First-principles data

[SevenNet-l3i5 (machine-learned potential)] Na2PbGeSe4 in Cm, +0.75% biaxial strain in the (010) plane: atomic volume = 26.8 Å^3/atom
[r2SCAN+SOC] Sc2AuGa3 in P3m1: atomic volume = 18.2 Å^3/atom
[PET-OMat-S (machine-learned potential)] CdZnTe2 in Cm: atomic volume = 32.8 Å^3/atom
[r2SCAN+SOC] LaPtGe3 in I4mm, -1.5% uniaxial strain along [001]: atomic volume = 20.2 Å^3/atom
[HSE] ordered Al0.5In0.5GaNAs in Pm, +4.5% biaxial strain in the (001) plane: atomic volume = 18.3 Å^3/atom
[rev-vdW-DF2] α-molybdenum ditelluride, +2% biaxial strain in the (0001) plane: atomic volume = 26.3 Å^3/atom [expt.: unstrained MoTe2 (P63/mmc): volume = 24.96 Å³/atom (diffraction)]
[r²SCAN] NiYScSiO6 in R3: atomic volume = 10.0 Å^3/atom
[Stillinger-Weber (force field)] zinc sulfide in P3m1: atomic volume = 19.7 Å^3/atom [expt.: ZnS (8-layer polytype, P63mc): volume = 19.71 Å³/atom (diffraction)]
[rVV10] SiSSe in Ima2, at 4 GPa: atomic volume = 22.5 Å^3/atom
[HSE12s] L12 Pt3Sn in Pm-3m: atomic volume = 16.1 Å^3/atom [expt.: volume = 16.00 Å³/atom (diffraction)]
[GGA-PBEsol] Cu4InAu3Sn4 in I-42m: atomic volume = 19.2 Å^3/atom
[Tersoff (force field)] ordered Si0.125Ge0.875 in P-4m2, at 4 GPa: atomic volume = 21.3 Å^3/atom
[HSE] FrYSe2 in R-3m, +1.6% uniaxial strain along [11-20]: atomic volume = 33.6 Å^3/atom
[r²SCAN] Föppl-structure lithium peroxide, +1% biaxial strain in the (11-20) plane: atomic volume = 8.1 Å^3/atom [expt.: unstrained LiO (P63/mmc): volume = 8.47 Å³/atom (diffraction)]
[HSE] HfRhCuSn in F-43m: atomic volume = 16.5 Å^3/atom
[HSEsol+SOC] InAuNiSn in P3m1, +0.75% biaxial strain in the (11-20) plane: atomic volume = 18.9 Å^3/atom
[r2SCAN+D3(BJ)-ATM] ordered In0.5Ga0.5As0.25Sb0.75 in Pmm2: atomic volume = 29.9 Å^3/atom
[PET-OMat-S (machine-learned potential)] ReCr5 in P2/m: atomic volume = 12.2 Å^3/atom
[LDA] CaAl2C2 in P-3m1, at 2 GPa: atomic volume = 12.2 Å^3/atom
[PET-OMAD-S (machine-learned potential)] In3AlP3Bi in R3m: atomic volume = 26.7 Å^3/atom
[EAM (force field)] WTa3 in Cmmm: atomic volume = 17.4 Å^3/atom
[HSE] In4CN2O in I-42m: atomic volume = 15.9 Å^3/atom
[PBEsol+D3(BJ)] SrLa2Cu in P4mm: atomic volume = 28.4 Å^3/atom
[GGA-PBEsol] CaMg3As2N6 in P1: atomic volume = 12.7 Å^3/atom